Task: estimate the r²SCAN, at 300 K with vibrations result for Al2 O5 Si1 in Pmmn, no. 59.
Answer: volume at 300 K with vibrations by r2SCAN 9.36 Å³ per atom
In the lab, Al2 O5 Si1 (P-1) shows a volume of 9.19 Å³/atom (diffraction).

Q: What does r²SCAN+rVV10, at 300 K with vibrations give for Ag1 Bi9 Li26 in P6<sub>3</sub>/mcm, no. 193?
A: The volume at 300 K with vibrations by r2SCAN is 21.46 Å³ per atom.

Task: estimate the r²SCAN, at 300 K with vibrations result for Al1 Nb1 Ti4 in P2<sub>1</sub>/m, no. 11.
Answer: volume at 300 K with vibrations by r2SCAN 17.21 Å³ per atom

Q: What does r²SCAN, at 300 K with vibrations give for Co2 H1 Mn1 O6 in Pmn2<sub>1</sub>, no. 31?
A: The volume at 300 K with vibrations by r2SCAN is 8.09 Å³ per atom.